Ti5P6 in Cmmm | DFT-r2SCAN | mass per unit volume 4.047 g/cc | nearest-neighbor distance averaged over all atoms 2.410 Å | unit-cell edge length a 3.410 Å | b-axis length 29.98 Å | cell length c 3.413 Å | mean radius of the first coordination shell around the phosphorus site 2.422 Å
Zr$_2$V$_2$B$_3$ in C2/m | DFT-r2SCAN | mass per unit volume 5.482 g/cc | nearest-neighbor distance averaged over all atoms 2.184 Å | unit-cell edge length a 10.87 Å | b-axis length 3.369 Å | cell length c 5.442 Å | cell angle beta (conventional cell) 105.7 deg
Cd$_3$Hg$_3$SSe$_5$ in P3m1 | DFT-PBEsol | mass per unit volume 6.737 g/cc | nearest-neighbor distance averaged over all atoms 2.619 Å | unit-cell edge length a 4.297 Å | cell length c 21.05 Å | average Hg-site bond length (4 nearest neighbors) 2.637 Å
SrMnWO$_6$ in P312 | DFT-r2SCAN | mass per unit volume 5.827 g/cc | nearest-neighbor distance averaged over all atoms 1.973 Å | unit-cell edge length a 5.087 Å | cell length c 5.371 Å | average Sr-site bond length (6 nearest neighbors) 2.532 Å
CTl4Cl6O in R3m | r²SCAN+rVV10 | mass per unit volume 5.274 g/cc | nearest-neighbor distance averaged over all atoms 2.497 Å | unit-cell edge length a 11.08 Å | cell length c 9.407 Å | mean radius of the first coordination shell around the thallium site 2.934 Å
SnWS$_4$ in R3m | rVV10 | mass per unit volume 5.699 g/cc | nearest-neighbor distance averaged over all atoms 2.523 Å | unit-cell edge length a 3.450 Å | cell length c 36.52 Å | average W-site bond length (6 nearest neighbors) 2.500 Å
LaAuCdAs2 in P3m1 | DFT-r2SCAN | mass per unit volume 8.033 g/cc | nearest-neighbor distance averaged over all atoms 2.739 Å | unit-cell edge length a 4.422 Å | cell length c 7.301 Å | average Au-site bond length (3 nearest neighbors) 2.572 Å
TaNi$_3$AlGa in Pmma | DFT-r2SCAN | mass per unit volume 10.02 g/cc | nearest-neighbor distance averaged over all atoms 2.490 Å | unit-cell edge length a 5.639 Å | b-axis length 2.859 Å | cell length c 9.330 Å
IrRe$_3$ in Pm$\bar{3}$m | DFT-r2SCAN | mass per unit volume 21.44 g/cc | nearest-neighbor distance averaged over all atoms 2.739 Å | unit-cell edge length a 3.874 Å | average Re-site bond length (12 nearest neighbors) 2.739 Å
Ga$_6$AsP$_5$ in C222 | DFT-r2SCAN | mass per unit volume 4.350 g/cc | nearest-neighbor distance averaged over all atoms 2.367 Å | unit-cell edge length a 5.485 Å | b-axis length 16.45 Å | cell length c 5.486 Å | average P-site bond length (4 nearest neighbors) 2.365 Å
Au$_2$N$_4$TeSe in P$\bar{1}$, ordering with P$\bar{1}$ symmetry, 67% of pairs unlike | r²SCAN+D3(BJ) | mass per unit volume 5.659 g/cc | nearest-neighbor distance averaged over all atoms 1.793 Å | unit-cell edge length a 7.301 Å | b-axis length 7.477 Å | cell length c 8.902 Å
Sn$_3$In$_2$Se$_3$Te$_3$ in C2/m | DFT-r2SCAN | mass per unit volume 6.202 g/cc | nearest-neighbor distance averaged over all atoms 2.895 Å | unit-cell edge length a 13.56 Å | b-axis length 6.047 Å | cell length c 8.369 Å | cell angle beta (conventional cell) 109.8 deg
IrNi7 in Fm-3m, +1.5% uniaxial strain along [001] | DFT-PBEsol | mass per unit volume 11.40 g/cc | nearest-neighbor distance averaged over all atoms 2.478 Å | shortest Ir nearest-neighbour distance 2.478 Å | longest Ir–neighbour distance in the first coordination sphere 2.503 Å | average lateral strain -0.542 %
Tl$_2$MnSnTe$_4$ in I$\bar{4}$2m | DFT-HSE06 | mass per unit volume 6.796 g/cc | nearest-neighbor distance averaged over all atoms 2.976 Å | unit-cell edge length a 8.637 Å | cell length c 7.159 Å | average Sn-site bond length (4 nearest neighbors) 2.768 Å; vs experiment: a = 8.45 Å
Cu$_5$Co$_3$Ni$_6$ in Cm | DFT-PBEsol | mass per unit volume 9.374 g/cc | nearest-neighbor distance averaged over all atoms 2.429 Å | unit-cell edge length a 20.58 Å | b-axis length 2.465 Å | cell length c 5.936 Å | cell angle beta (conventional cell) 95.01 deg
In$_2$Sb$_5$ in R$\bar{3}$m | DFT-PBEsol | mass per unit volume 7.582 g/cc | nearest-neighbor distance averaged over all atoms 3.131 Å | unit-cell edge length a 5.247 Å | cell length c 23.10 Å | mean radius of the first coordination shell around the antimony site 3.330 Å
TiNbCo$_2$Cu in Cmmm | DFT-r2SCAN | mass per unit volume 7.958 g/cc | nearest-neighbor distance averaged over all atoms 2.445 Å
NbPt3 in Pm-3m, +0.75% uniaxial strain along [001] | DFT-r2SCAN | mass per unit volume 17.91 g/cc | nearest-neighbor distance averaged over all atoms 2.802 Å | shortest Nb nearest-neighbour distance 2.802 Å | longest Nb–neighbour distance in the first coordination sphere 2.817 Å | average lateral strain -0.279 %
EuAuZn2Ge in I4mm | DFT-PBEsol | mass per unit volume 9.548 g/cc | nearest-neighbor distance averaged over all atoms 2.663 Å | unit-cell edge length a 4.175 Å | cell length c 11.02 Å | average Eu-site bond length (16 nearest neighbors) 3.335 Å
TaRhCoCu in F-43m | DFT-r2SCAN | mass per unit volume 12.74 g/cc | nearest-neighbor distance averaged over all atoms 2.581 Å | unit-cell edge length a 5.961 Å | average Ta-site bond length (8 nearest neighbors) 2.581 Å
YNi4Cd in F-43m, -1% biaxial strain in the (001) plane | DFT-r2SCAN | mass per unit volume 8.643 g/cc | nearest-neighbor distance averaged over all atoms 2.565 Å | shortest Y nearest-neighbour distance 2.870 Å | longest Y–neighbour distance in the first coordination sphere 3.008 Å | (001) out-of-plane strain 0.972 %
Ta$_3$MoC$_4$ in I4/mmm | DFT-r2SCAN | mass per unit volume 13.04 g/cc | nearest-neighbor distance averaged over all atoms 2.211 Å | unit-cell edge length a 4.438 Å | cell length c 8.881 Å | average Ta-site bond length (6 nearest neighbors) 2.217 Å
Co$_2$Cu$_2$In$_2$BiSb in P1, ordering with P1 symmetry, 50% of pairs unlike | DFT-r2SCAN | mass per unit volume 9.736 g/cc | nearest-neighbor distance averaged over all atoms 2.578 Å | unit-cell edge length a 6.571 Å | b-axis length 6.611 Å | cell length c 9.505 Å
K$_2$SrPbSi$_2$O$_7$ in P3 | DFT-r2SCAN | mass per unit volume 4.126 g/cc | nearest-neighbor distance averaged over all atoms 1.892 Å | unit-cell edge length a 5.673 Å | cell length c 7.814 Å | average Si-site bond length (4 nearest neighbors) 1.640 Å